LDA run on mercury sulfide (HgS) (P3_121, trigonal), at 2 GPa finished: theoretical electronic band gap = 0.0 eV; vs measured: HgS (P3121) at ambient pressure: band gap = 2.0 eV (red form)
PBEsol run on GaAlNP (P3m1), +2.4% uniaxial strain along [11-20], other dimensions held finished: theoretical electronic band gap = 0.0 eV
HSE06@PBE run on inverse spinel cadmium stannate (Imma, orthorhombic) finished: theoretical electronic band gap = 1.6 eV
HSE06 run on ordered CdS0.5Te0.5 (P3m1, trigonal) finished: theoretical electronic band gap = 0.7 eV
r²SCAN run on ordered Sr0.5Ca0.5Pt5 (P6/mmm, hexagonal) finished: theoretical electronic band gap = 0.0 eV
HSE06@PBE run on Ba2HfZrO6 (Fm-3m, cubic) finished: theoretical electronic band gap = 5.2 eV
SCAN run on AsAl2BN4 (Cm, monoclinic), at 4 GPa finished: theoretical electronic band gap = 0.9 eV
r²SCAN0 run on ordered Hf0.5Ti0.5O2 (I4_1/amd, tetragonal) finished: theoretical electronic band gap = 6.4 eV; vs measured: Hf0.5Ti0.5O2 (orthorhombic, Pbcn): optical gap = 3.42 eV (film, annealed, indirect allowed transition, XPS Hf:Ti 0.38:0.62, optical absorption)
HSE06@PBE run on GeSi2N4 (Imma, orthorhombic), +0.8% (001) biaxial strain finished: theoretical electronic band gap = 3.0 eV
r²SCAN run on MnSnSe3 (R3, rhombohedral), collinear AFM, moments changing sign from one (0001) plane to the next finished: theoretical electronic band gap = 0.0 eV
PBE0 run on SrMg2N2 (P-3m1) finished: theoretical electronic band gap = 3.5 eV
HSE06@PBE run on ordered Ga0.75Al0.25N (Pm, monoclinic) finished: theoretical electronic band gap = 3.7 eV; vs measured: Ga0.75Al0.25N (alloy): optical gap = 4.2 eV (film, nanostructure, 10 K, approximate absorption edge, waveguide layer in GaN quantum dot heterostructure, photoluminescence excitation)
PBE run on FeB-type YPt, -2.4% uniaxial strain parallel to [001] finished: theoretical electronic band gap = 0.0 eV
PBE run on FeNi2ZnAl2 (Pm, monoclinic), +1% uniaxial strain parallel to [001] finished: theoretical electronic band gap = 0.0 eV
LDA run on barium titanate (BaTiO3) (Amm2, orthorhombic) finished: theoretical electronic band gap = 2.1 eV; vs measured: BaTiO3 (P4mm): band gap = 3.3 eV (n-type)
PBE run on SbPbPCl, sheet finished: theoretical electronic band gap = 0.0 eV
rev-vdW-DF2 run on zirconium disulfide (ZrS2), sheet finished: theoretical electronic band gap = 1.1 eV
HSE06+D3(BJ) run on GaTe, sheet finished: theoretical electronic band gap = 2.1 eV
PBEsol run on Hf2ZrTiO8 (I-42m, tetragonal), +1% uniaxial strain parallel to [110] finished: theoretical electronic band gap = 3.3 eV
HSE06 run on GaBP2 (P-6m2, hexagonal) finished: theoretical electronic band gap = 1.1 eV
HSE06 run on Cd6S3SeTe2 (P3m1, trigonal) finished: theoretical electronic band gap = 0.9 eV
GLLB-SC run on strontium orthostannate (Sr2SnO4) (I4/mmm, tetragonal), keeping the Sr2TiO4 lattice finished: theoretical electronic band gap = 6.7 eV; vs measured: unstrained Sr2SnO4 (Cmce): optical gap = 4.6 eV (roughly, at an unstated temperature, by optical absorption)
HSE06 run on ordered Sn0.5Ge0.5Se, sheet, in-plane ε_xx = ε_yy = +1.5% finished: theoretical electronic band gap = 1.5 eV
BLYP run on LiIrAu (Imma, orthorhombic), -3.6% uniaxial strain parallel to [100] finished: theoretical electronic band gap = 0.0 eV
r²SCAN+rVV10 run on ordered Cd0.2Hg0.8Te (I-4m2, tetragonal) finished: theoretical electronic band gap = 0.0 eV; vs measured: Cd0.2Hg0.8Te (alloy, F-43m): band gap = 0.16 eV (298 K, optical absorption)
PBE run on BaAl2NbO6 (R32, rhombohedral) finished: theoretical electronic band gap = 0.0 eV
HSE06@PBE run on ordered Ge2.5Si0.5N4 (I-4, tetragonal) finished: theoretical electronic band gap = 3.6 eV
PBE run on ordered Sn0.25Si0.75 (P-4m2, tetragonal) finished: theoretical electronic band gap = 0.2 eV
PBEsol run on hexagonal close-packed palladium, +1% (10-10) biaxial strain finished: theoretical electronic band gap = 0.0 eV; vs measured: unstrained Pd (phase not stated): band gap = 0 eV (a metal, no gap)
GW (G0W0 from PBE) run on 3C-silicon carbide finished: theoretical electronic band gap = 2.2 eV; vs measured: band gap = 2.3 eV
HSE06@PBE run on Ga5AlN6 (R3, rhombohedral), +0.8% uniaxial strain parallel to [0001] finished: theoretical electronic band gap = 3.3 eV
WC run on tetragonal diplatinum silicide, +0.8% (110) biaxial strain finished: theoretical electronic band gap = 0.0 eV